CrMnTe₂ (11-20) in No. 164, 4.1 Å film
functional: PBEsol
avg. NN distance r_NN: 2.675 Å
z_max − z_min of the slab's atomic positions: 2.790 Å
shortest nearest-neighbor distance: 2.670 Å

Nb2CO in P-6m2, (11-20) surface, 4.5 Å film
functional: LDA
remark: doubtful: it includes the strain energy of another functional's geometry
surface energy per unit area: 3.04 J/m^2

MnBi₂Se₂Te₂ in No. 166, sheet, 1 layer
functional: PBE+D3(BJ)
avg. NN distance r_NN: 2.854 Å
z_max − z_min of the atomic positions: 10.58 Å
unit-cell edge length a: 4.159 Å

Mg₂GeSiO₆ in No. 146, substitutional indium on the silicon site, 1 in 4
functional: LDA
net magnetic moment of the simulation cell (spin only): 0.983 μB
maximum atom-resolved spin moment: 0.074 μB

V₂MnFe (1 1 0) in No. 123, 4.0 Å film
functional: r2SCAN
remark: doubtful
WF: 4.46 eV

fergusonite lutetium orthotantalate (0 1 0) in No. 15, 5.4 Å film
functional: PBE
ionisation energy: 7.14 eV

ordered RbCl₀.₅I₀.₅ (1 1 0) in No. 123, 11.7 Å film
functional: revPBE+D3(BJ)
ionisation energy: 4.73 eV

CsTaTe₃ in No. 194
functional: PBE
electronic DOS in a window of about ±0.4 eV centered on the Fermi energy: 0.419 states/eV per atom

In4AlGaN6 in Cm, neutral In vacancy (site 1 of 4), 36-atom cell
functional: HSE06
calculated max. energy gap near E_F: 0.595 eV
calculated energy gap between occupied and unoccupied states: 0.595 eV
net magnetic moment of the simulation cell (spin only): 3 μB
maximum atom-resolved spin moment: 0.617 μB

D022 vanadium trialuminide (1 0 0) in No. 139, 3.7 Å film
functional: PBEsol
electronic DOS in a window of about ±0.2 eV centered on the Fermi energy: 0.793 states/eV per atom
spin polarization around the Fermi energy: -8.34 %
maximum atom-resolved spin moment: 1.240 μB

B1 gadolinium(III) nitride (0 0 1), 19.7 Å film
functional: PBEsol
remark: doubtful
electronic DOS in a window of about ±0.2 eV centered on the Fermi energy: 0.034 states/eV per atom
spin polarization around the Fermi energy: 72.64 %

zinc-blende tin monocarbide (1 1 0), 5.3 Å film, hydrogen-capped
functional: HSE06@PBE
ionisation energy: 5.15 eV

Ge₁₁AsSi₄ in No. 156, far pair
functional: CHGNet 0.3.0 (machine-learned potential)
E_int of the pair (< 0 for attraction): -0.025 eV

silicon(IV) oxide in No. 9
functional: HSE06@PBE
calculated band gap E_g: 7.35 eV
observed: SiO2 (amorphous): band gap 8.9 eV (approximate)

Nb2W3C2N3 in P3m1, Hf substituting for Nb (next to 6 C), 25% Hf
functional: PBEsol
electronic DOS in a window of about ±0.4 eV centered on the Fermi energy: 0.283 states/eV per atom

rhombohedral graphite (carbon), substitutional fluorine, 1 in 32
functional: LDA
remark: doubtful: the moment doesn't fit the electron count, so bands are partly filled on this k-mesh
net magnetic moment of the simulation cell (spin only): 0.708 μB
maximum atom-resolved spin moment: 0.115 μB

lautite (CuAsS) in No. 62, (0 0 1) face, 10.7 Å film
functional: LDA
remark: doubtful: it includes the strain energy of another functional's geometry
surface energy per unit area: 1.29 J/m^2

TiMoN in I-4m2, (100) surface, 6.4 Å film
functional: PBE
calculated band gap E_g: 0.00 eV

Sc₂ZnO₄ in No. 160, substitutional hafnium on the scandium site (6-fold site), 1 in 8
functional: PBEsol
unit-cell edge length a: 3.363 Å
cell length c: 25.94 Å
average bond length at the dopant site (6 nearest neighbors): 2.143 Å
per-atom volume change ΔV/V_0: 0.051 %

ilmenite-type zinc tin trioxide (0001) in No. 148, 14.0 Å film
functional: PBEsol
calculated lowest direct band-gap energy E_dir: 1.854 eV
observed: bulk ZnSnO3 (R-3): optical gap 3.7 eV (at an unstated temperature, by optical absorption)

ordered Hg₀.₅Zn₀.₅Se (11-20) in No. 156, 8.3 Å film
functional: HSE06
calculated band gap E_g: 2.07 eV

tetragonal zirconium(IV) oxide, substitutional titanium on the zirconium site, 1 in 8
functional: PBE
remark: doubtful: it includes the strain energy of another functional's geometry
substitution energy E_sub: 1.23 eV

spinel tritin tetranitride, neutral nitrogen self-interstitial, 28-atom cell, Sn-rich
functional: PBEsol
remark: doubtful
E_f: 3.43 eV

Ca₂Ni₅Zn₅ in No. 164
functional: PBEsol
V/N: 14.7 Å3/atom

Ag₂Cd (1 0 0) in No. 71, 9.1 Å film
functional: optB88-vdW
surface energy per unit area: 1.09 J/m^2

VSnS₄ in No. 12, sheet, 1 layer
functional: r2SCAN+rVV10
remark: doubtful: the cells may differ in a second way, such as a distortion that only some of them made, so their differences needn't come from the stated change
WF: 6.40 eV

Li4Ag2InBi in R3m
functional: PBEsol
electronic DOS in a window of about ±0.4 eV centered on the Fermi energy: 0.258 states/eV per atom

TiNbInC (11-20) in No. 187, 6.3 Å film
functional: PBE
surface energy per unit area: 2.14 J/m^2

δ′-niobium(III) nitride in No. 194
functional: PET-OMAD-S (machine-learned potential)
V/N: 10.5 Å3/atom
observed: volume 10.55 Å³/atom (diffraction)

tantalum(IV) selenide in No. 194, neutral oxygen at an interstitial site, 24-atom cell
functional: PBE
electronic DOS in a window of about ±0.4 eV centered on the Fermi energy: 0.485 states/eV per atom

ZrHfCN in No. 160, substitutional tungsten on the zirconium site, 25% W
functional: PBE
unit-cell edge length a: 3.238 Å
cell length c: 15.94 Å
average bond length at the dopant site (6 nearest neighbors): 2.275 Å
per-atom volume change ΔV/V_0: -2.515 %

ThCr2Si2-type BaRu2As2 in I4/mmm
functional: PBEsol
remark: doubtful: it includes the strain energy of another functional's geometry
formation energy from the elements: -0.66 eV per atom